First-principles data

| compound | space group | case | functional | remark | result | experiment |
|---|---|---|---|---|---|---|
| PtCuAl3 | I4mm | - | HSE06 | doubtful: it includes the strain energy of another functional's geometry | formation energy from the elements -0.5 eV atom⁻¹ | - |
| Sr<sub>2</sub>NaKCl<sub>6</sub> | R3 | -0.8% biaxial strain parallel to (10-10) | PET-OMAD-S (machine-learned potential) | - | E<sub>strain</sub> 0.283 meV/atom; mean in-plane stress (negative in compression) -0.198 GPa | - |
| Re<sub>2</sub>TaAl<sub>5</sub>Ti | Cm | - | PBEsol | - | formation energy from the elements -0.2 eV atom⁻¹ | - |
| Mo<sub>3</sub>SnS<sub>2</sub>Se<sub>6</sub> | P3m1 | - | GFN1-xTB (tight binding) | doubtful: it relaxed to a cell whose proportions differ from the given one's by over 8% | V/N 19 Å^3/atom | - |
| V<sub>2</sub>MgO<sub>5</sub> | Cmcm | - | r2SCAN | - | a 3.668 Å; b lattice parameter 10.01 Å; lattice parameter c 10.99 Å; theoretical density 3.393 g/cm3; mean nearest-neighbor separation 1.804 Å; shortest O–X distance (X in the first shell) 1.633 Å | a = 3.692 Å (X-ray diffraction, on the paper's own axes) |
| Mg<sub>4</sub>KPAs<sub>2</sub> | P4/mmm | at 3 gigapascals | GLLB-SC | - | m<sub>h</sub>* (harmonic average over directions) 0.634 m₀ | - |
| SeO3 | P-421c | at 6 GPa | evGW0@r²SCAN | - | computed E<sub>g</sub> 5.4 eV | - |
| Mg7Bi2 | P-31m | - | PET-MAD-S 1.6 (machine-learned potential) | - | modulus of rigidity (Hill average) 16.25 GPa; E<sub>VRH</sub> 43.36 GPa; C<sub>11</sub> 65.33 GPa; C<sub>12</sub> 36.69 GPa; C<sub>13</sub> 29.47 GPa; C<sub>33</sub> 70.77 GPa | - |
| Bi<sub>2</sub>Zn | P-3m1 | - | mBEEF | - | V/N 27 Å^3/atom | - |
| Al<sub>3</sub>Y<sub>2</sub> | Cmcm | - | r2SCAN | - | V/N 22 Å^3/atom | - |
| HgCdBe<sub>6</sub>Te<sub>8</sub> | F-43m | - | LDA | - | m<sub>h</sub>* (harmonic average over directions) 0.281 m₀ | - |
| CdPt<sub>2</sub>Sc | P4/mmm | at 5 gigapascals | WC | - | density of states within about 0.2 eV of the Fermi energy 0.278 states/eV per atom; mean magnitude of the group velocity on the Fermi surface 7.709 10⁵ m/s | - |
| CrPt6Cu | Fm-3m | at 6 GPa | PBEsol | doubtful | net spin moment 0.3 μB per atom | - |
| PtFePdNi | P2/m | - | HISS | - | density of states within about 0.2 eV of the Fermi energy 0.306 states/eV per atom; electron spin polarization in an energy window around E<sub>F</sub> -19.44 %; highest spin moment of any atom 3.583 μ_B | - |
| Ta5Nb5Mn2 | Pmm2 | Pmm2 order with 52% unlike pairs | optB88-vdW | - | density of states within about 0.4 eV of the Fermi energy 1.024 states/eV per atom | - |
| Ga<sub>3</sub>Co<sub>4</sub>V | Cmcm | at 10 gigapascals | PBEsol | - | computed E<sub>g</sub> 0.0 eV | - |
| BaSrAl4Se4Te4 | C222 | - | HSE06 | - | computed minimum direct band gap 3.393 eV; median energy of optical transitions 6.127 eV | - |
| NiLuO<sub>3</sub> | Pnma | +6.75% [010]/[100] shear strain | r2SCAN | - | computed E<sub>g</sub> 0.0 eV | - |
| Al<sub>8</sub>N<sub>4</sub>AsP<sub>3</sub> | Cm | uniaxial strain ∥ [010]: +1.5% | HSE06 | - | a 11.06 Å; b lattice parameter 6.967 Å; lattice parameter c 8.295 Å; theoretical density 3.063 g/cm3; mean nearest-neighbor separation 2.020 Å; shortest N–X distance (X in the first shell) 1.903 Å | - |
| VSeS | Pm | with the lattice vectors of TaSeS | rev-vdW-DF2 | - | computed E<sub>g</sub> 0.0 eV | - |
| Sr2CdSb2 | Cmc21 | - | WC | - | computed minimum direct band gap 0.714 eV | - |
| CO<sub>2</sub> | C2/m | - | ωB97X | - | computed minimum direct band gap 13.79 eV | - |
| C<sub>4</sub>H<sub>12</sub>I<sub>4</sub>N<sub>2</sub> | P-1 | at 3 gigapascals | HSE06+D3 | - | a 6.295 Å; b lattice parameter 7.112 Å; lattice parameter c 7.787 Å; theoretical density 3.602 g/cm3; mean nearest-neighbor separation 1.356 Å; shortest H–X distance (X in the first shell) 1.030 Å | C4H12I4N2 (P-1): a = 6.519, b = 7.495, c = 8.131 Å (single crystal, 295 K, single-crystal X-ray diffraction, on the paper's own axes) |
| VBaS<sub>3</sub> | Pm-3m | at 6 gigapascals | PBEsol | - | V/N 19 Å^3/atom | VBaS3 (P63/mmc) at ambient pressure: volume 22.06 Å³/atom (diffraction) |
| Ni<sub>3</sub>PdFe<sub>2</sub>Re<sub>4</sub> | P4mm | - | MACE-MPA-0 (machine-learned potential) | - | V/N 13 Å^3/atom | - |
| TiAlAuSe<sub>4</sub> | I-4 | - | r2SCAN | - | median energy of optical transitions 3.113 eV | - |
| Ni<sub>3</sub>PdFeRe<sub>3</sub> | P4mm | with the lattice vectors of Co<sub>3</sub>FePdNi<sub>3</sub> | PBEsol | - | density of states within about 0.2 eV of the Fermi energy 0.869 states/eV per atom; electron spin polarization in an energy window around E<sub>F</sub> -6.61 %; highest spin moment of any atom 2.295 μ_B | - |
| HfRh5 | Cmmm | +0.5% biaxial strain in the (001) plane | PBEsol | - | V/N 14 Å^3/atom | - |
| SnCr<sub>2</sub>CdO<sub>6</sub> | R3 | - | SevenNet-0 (machine-learned potential) | - | C<sub>44</sub> 60.19 GPa; Poisson's ratio (Hill) 0.330; aggregate compressional wave velocity V<sub>P</sub> 6.170 km s⁻¹; speed of sound (shear waves, polycrystal) 3.107 km s⁻¹; Debye temperature derived from elastic moduli 457.5 K | - |
| Mo<sub>2</sub>HfSe<sub>4</sub>Te<sub>2</sub> | P3m1 | - | rev-vdW-DF2 | - | V/N 24 Å^3/atom | - |
| Nb4Ta3Mo2 | P-3m1 | - | r2SCAN | - | theoretical density 11.74 g/cm3; mean nearest-neighbor separation 2.763 Å; a 4.644 Å; lattice parameter c 8.376 Å; mean first-shell distance at the Ta site 2.972 Å | - |
| cubic perovskite FeLaO<sub>3</sub> | - | - | HISS | - | highest spin moment of any atom 4.215 μ_B | FeLaO3 (Pnma): ordered moment 3.77 μB (powder, for Fe, time-of-flight neutron diffraction) |